Computed values

Crystal	Space group	Case	Method	Remark	Result	experimental value
SrAl2ZrO6	I-42m, no. 121	-	DFT (PBEsol)	-	atomic volume 10.1 Å³ per atom	-
Al6N5As	Cm	-	DFT (PBE)	-	atomic volume 12.4 Å³ per atom	-
TaS2	-	isolated sheet	DFT (LDA)	-	lowest ω_opt(Γ) (< 0 if imaginary) 229.9 cm⁻¹	-
VO2	Imma	-	SevenNet-l3i5 (machine-learned potential)	-	E − E(I4/mmm) -28.18 meV/atom	-
AuGaSeTe	-	sheet	DFT (PBEsol)	-	⟨d_NN⟩ 2.517 Å; vertical distance between the top and bottom atoms 4.966 Å; cell parameter a 3.889 Å; mean distance d_avg of the 4 nearest atoms from the Au site 2.598 Å	-
Mo3ReS5Se3	Pm, no. 6	uniaxial strain ∥ [010]: +1%	PBE+D3(BJ)	-	atomic volume 18.2 Å³ per atom	-
NaAgBr2	P3m1, no. 156	-	DFT (PBE)	-	formation energy from the elements -1.01 eV/atom	-
MgMn6Sn6	P6/mmm, no. 191	-1% (0001) biaxial strain	DFT (PBEsol)	-	relative change in the (0001) interplanar spacing 0.502 %	-
NiAs-type VP	-	-	DFT (PBE)	-	formation energy from the elements -0.84 eV/atom	formation enthalpy -255.2 kJ/mol (298 K, relative to red phosphorus)
Na3BiSe3	P213, no. 198	at p = 1 GPa	hybrid DFT (HSE06)	-	calculated minimum direct energy gap 2.592 eV	-
Li2CdSiTe4	I-4, no. 82	-	DFT (r2SCAN)	-	elastic stiffness coefficient c33 38.16 GPa; elastic stiffness coefficient c44 17.26 GPa	-
MoSeTe	P-6m2, no. 187	-	DFT (LDA)	doubtful: the gap is so narrow that the bands may be inverted	CBM effective mass 0.64 mₑ	-
MnPdNi6	P4/mmm, no. 123	-	DFT (PBEsol)	-	electronic density of states near the Fermi level (within about 0.2 eV) 1.480 states/eV per atom; spin polarization near the Fermi level -31.33 %; largest local magnetic moment (spin contribution) 3.046 μB	-
ordered In0.625Sc0.375N	P-4, no. 81	-	DFT (PBEsol)	-	calculated VBM–CBM gap 1.39 eV	-
Ba2N	R-3m	-	WC	doubtful: it includes the strain energy of another functional's geometry	formation energy from the elements -0.49 eV/atom	-
HfSiO4	Cmmm, no. 65	-	GW (G₀W₀@PBE)	-	calculated minimum direct energy gap 3.753 eV	-
ReGe2	I4/mmm	-	DFT (PBEsol)	-	polycrystalline longitudinal sound velocity 5.036 km/s; isotropic aggregate V_S 2.777 km/s; Debye temperature from elastic constants 376.1 K	-
Sn2ZnSeTe2	P3m1, no. 156	-	DFT (PBE)	-	calculated VBM–CBM gap 0.24 eV	-
ordered ZnS0.6Te0.4	I-4m2, no. 119	-	DFT (PBE)	-	density 4.763 g cm⁻³; ⟨d_NN⟩ 2.467 Å; cell parameter a 4.079 Å; lattice parameter c 28.43 Å; mean distance d_avg of the 4 nearest atoms from the Zn site 2.490 Å	-
rock-salt SiC	-	-	PBE+D3	-	electronic density of states near the Fermi level (within about 0.2 eV) 0.140 states/eV per atom	-
HfPtS2Te2	-	sheet, +3% uniaxial strain in its plane, at right angles to a shortest lattice vector, other dimensions held	optB86b-vdW	-	ΔE vs. the undeformed cell 3.186 meV/atom; in-plane uniaxial stress (+ tensile, − compressive) 0.953 N/m	-
CrFeCuGa	P4mm, no. 99	at p = 12 GPa	DFT (PBE)	-	electronic density of states near the Fermi level (within about 0.4 eV) 0.811 states/eV per atom; largest local magnetic moment (spin contribution) 2.837 μB	-
ordered Sn0.5Si0.5O2	Cmmm, no. 65	-0.5% (010) biaxial strain	DFT (PBEsol)	-	lowest ω_opt(Γ) (< 0 if imaginary) 125.5 cm⁻¹	-
MgZn2Te3	Pmm2, no. 25	-	DFT (PBE)	-	atomic volume 31.1 Å³ per atom	-
Na4AuBiS4	C2/m, no. 12	-3.6% [010] uniaxial strain, lateral dimensions fixed	DFT (PBEsol)	-	⟨d_NN⟩ 2.627 Å; shortest bond length from Bi to its first coordination sphere 2.744 Å; maximum first-shell Bi–neighbour separation r_max 2.744 Å	-
ordered Mg0.4Zn0.6O	R3m, no. 160	-	DFT (r2SCAN)	-	directional harmonic mean hole mass ⟨1/m_h*⟩⁻¹ 0.928 mₑ	-
Na4AgCl5	Immm, no. 71	-	DFT (PBE)	-	calculated minimum direct energy gap 3.029 eV	-
AgAlZr2O6	P4/mmm	on the lattice of AgAlTi2O6	DFT (PBEsol)	doubtful: the average over energy may be far from the value at the Fermi level itself, and can even change the other way	electronic density of states near the Fermi level (within about 0.2 eV) 0.169 states/eV per atom	-
Hf2WVO8	Cmmm, no. 65	-	PET-OMat-S (machine-learned potential)	-	polycrystalline shear modulus in the Voigt-Reuss-Hill approximation 90.35 GPa; Young's modulus E in the Hill approximation 236.7 GPa; Poisson's ratio (Hill) 0.310; polycrystalline longitudinal sound velocity 6.318 km/s; isotropic aggregate V_S 3.317 km/s; Debye temperature from elastic constants 480.7 K	-
zinc-blende CdS	-	at p = 8 GPa	DFT (PBE)	without LO-TO splitting	ω_max(Γ) 266 cm⁻¹	CdS (F-43m): highest zone-centre phonon 246 cm⁻¹ (film, 4.1 nm, 100 K, in situ resonant Raman)
Pb5Ge7	P3	-	PET-OMAD-S (machine-learned potential)	-	K_0 43 GPa	-
Bi2CTe	Cm	-	SevenNet-l3i5 (machine-learned potential)	-	K_0 49 GPa	-